{"formula": "Cr₂₁V₂Nb", "sg": "#12", "xc": "optPBE-vdW", "DOS within ~0.4 eV of E_F [states/eV per atom]": 0.688}
{"formula": "ZrSb (010)", "sg": "#63", "case": "film thickness 15.6 Å", "xc": "hybrid DFT (HSE06)", "remark": "doubtful: it includes the strain energy of another functional's geometry", "surface formation energy [J/m2]": 0.98}
{"formula": "Cu₄Sc₃Si₂", "sg": "#189", "xc": "DFT (r2SCAN)", "DOS within ~0.4 eV of E_F [states/eV per atom]": 0.487}
{"formula": "AlNbTiN", "sg": "#187", "case": "neutral nitrogen vacancy defect (VN), 32 atoms per supercell", "xc": "HSE03", "DOS within ~0.4 eV of E_F [states/eV per atom]": 0.384}
{"formula": "Sn₆GaBa₂", "sg": "#225", "case": "silicon dopant on a gallium site (SiGa), on 1 of 4 sublattice sites", "xc": "DFT (r2SCAN)", "substitutional energy [eV]": 1.02}
{"formula": "A15 PtNb₃", "sg": "#223", "xc": "DFT (r2SCAN)", "DOS within ~0.4 eV of E_F [states/eV per atom]": 1.056}
{"formula": "NiAgAl3", "sg": "R3m", "case": "(11-20) surface, 4.2 Å film", "xc": "DFT (r2SCAN)", "remark": "doubtful: the cells may differ in a second way, such as a distortion that only some of them made, so their differences needn't come from the stated change", "DOS within ~0.2 eV of E_F [states/eV per atom]": 0.734}
{"formula": "TaCaBa₂O₆", "sg": "#12", "case": "neutral barium vacancy defect (VBa), 30-atom simulation cell, with respect to the elemental phases", "xc": "DFT (r2SCAN)", "E_f [eV]": 9.83}
{"formula": "CuSnSbSe3", "sg": "P21/m", "xc": "DFT (PBEsol)", "remark": "doubtful: the gap is so narrow that the bands may be inverted", "hole eff. mass (directional harmonic avg.) [m0]": 0.230}
{"formula": "Ru₃IrO₈", "sg": "#71", "xc": "MACE-MPA-0 (machine-learned potential)", "formation energy [eV atom⁻¹]": -1.12}
{"formula": "SnRhTe (010)", "sg": "#14", "case": "film thickness 9.9 Å", "xc": "hybrid DFT (HSE06)", "remark": "doubtful: it includes the strain energy of another functional's geometry", "surface formation energy [J/m2]": 1.13}
{"formula": "RhNb", "sg": "#10", "case": "gold dopant on a rhodium site (AuRh) (site 2 of 2), on 1 of 12 sublattice sites", "xc": "DFT (PBEsol)", "DOS within ~0.4 eV of E_F [states/eV per atom]": 0.906}
{"formula": "PbTiSr₂O₆", "sg": "#14", "case": "neutral lead vacancy defect (VPb), 40-atom simulation cell, with respect to the elemental phases", "xc": "BEEF-vdW", "remark": "doubtful: it includes the strain energy of another functional's geometry", "E_f [eV]": 6.49}
{"formula": "Al₅Cr", "sg": "#15", "case": "molybdenum dopant on a chromium site (MoCr), on 1 of 6 sublattice sites", "xc": "DFT (r2SCAN)", "DOS within ~0.4 eV of E_F [states/eV per atom]": 0.334}
{"formula": "TaVO₄", "sg": "#119", "case": "neutral vanadium vacancy defect (Va_V), 30 atoms per supercell", "xc": "hybrid DFT (HSE06)", "DOS within ~0.4 eV of E_F [states/eV per atom]": 0.054, "spin polarization near the Fermi level [%]": 99.97, "cell spin magnetic moment [μB]": 5, "max. atomic spin moment m_s [μB]": 1.076}
{"formula": "ZnSnO₂", "sg": "#2", "case": "neutral tin vacancy defect (VSn) (4-fold site), 32 atoms per supercell", "xc": "HISS", "theoretical width of the largest electronic gap close to E_F [eV]": 2.088, "theoretical gap between the highest occupied and lowest unoccupied levels [eV]": 2.088}
{"formula": "Al₃NiCa₃Si₂", "sg": "#189", "xc": "DFT (r2SCAN)", "mean atomic volume [A^3/atom]": 19.5}
{"formula": "Ir₂Cu₂Ag₂Ni", "sg": "#8", "xc": "DFT (LDA)", "remark": "doubtful: it includes the strain energy of another functional's geometry", "formation energy [eV atom⁻¹]": 0.35}
{"formula": "SnIn₃Ag₁₀Sb₂", "sg": "#6", "case": "neutral antimony vacancy defect (VSb) (next to 5 Ag, 2 In and 2 Sn), 32 atoms per supercell", "xc": "DFT (r2SCAN)", "DOS within ~0.4 eV of E_F [states/eV per atom]": 0.320}
{"formula": "K2CdGeSe4", "sg": "I-4", "xc": "hybrid DFT (HSE06)", "theoretical smallest direct gap [eV]": 2.533}
{"formula": "Mg5La2Y", "sg": "I4/mmm", "case": "(110) surface, 10.3 Å film", "xc": "DFT (PBEsol)", "DOS within ~0.2 eV of E_F [states/eV per atom]": 0.801}
{"formula": "CuAl₂ (010)", "sg": "#11", "case": "film thickness 5.6 Å", "xc": "DFT (PBEsol)", "vacuum work function [eV]": 4.29}
{"formula": "Zn₄CuCa₂Ge₃", "sg": "#21", "case": "gallium dopant on a germanium site (GaGe) (4-fold site), on 1 of 9 sublattice sites", "xc": "hybrid DFT (HSE06)", "DOS within ~0.4 eV of E_F [states/eV per atom]": 0.242}
{"formula": "SnNi₆TeSe", "sg": "#107", "xc": "hybrid DFT (HSE06)", "theoretical E_g [eV]": 0.00}
{"formula": "PuTe", "sg": "Fm-3m", "case": "(110) surface, 4.3 Å film", "xc": "mBEEF", "vacuum work function [eV]": 3.58}
{"formula": "RbBS2", "sg": "R-3c", "xc": "PET-OMAD-S (machine-learned potential)", "mean atomic volume [A^3/atom]": 26.8, "measured": "volume 26.48 Å³/atom (diffraction)"}
{"formula": "A15 Mo3Pt", "sg": "Pm-3n", "case": "Fe substituting for Pt, 1 in 8", "xc": "hybrid DFT (HSE06)", "substitutional energy [eV]": 0.48}
{"formula": "NaAgGaAlO4", "sg": "I-4", "xc": "DFT (LDA)", "formation energy [eV atom⁻¹]": -2.20}
{"formula": "RbZnP", "sg": "P63/mmc", "case": "(11-20) surface, 10.1 Å film", "xc": "optPBE-vdW", "E_vac − E_CBM [eV]": 2.66}
{"formula": "Ra4Mg4SbP3H4", "sg": "P3m1", "xc": "DFT (r2SCAN)", "mixing energy relative to RaMgPH and RaMgSbH in the P3m1 structure [meV atom⁻¹]": 7.850}
{"formula": "Sn₄CaSr₃O₁₂", "sg": "#6", "case": "neutral oxygen vacancy defect (VO) (site 3 of 8), 40-atom simulation cell, with respect to the elemental phases", "xc": "vdW-DF2", "remark": "doubtful: it includes the strain energy of another functional's geometry", "E_f [eV]": 4.23}
{"formula": "MgCs₂Cl₄ (001)", "sg": "#139", "case": "film thickness 8.4 Å", "xc": "DFT (PBEsol)", "surface formation energy [J/m2]": 0.07}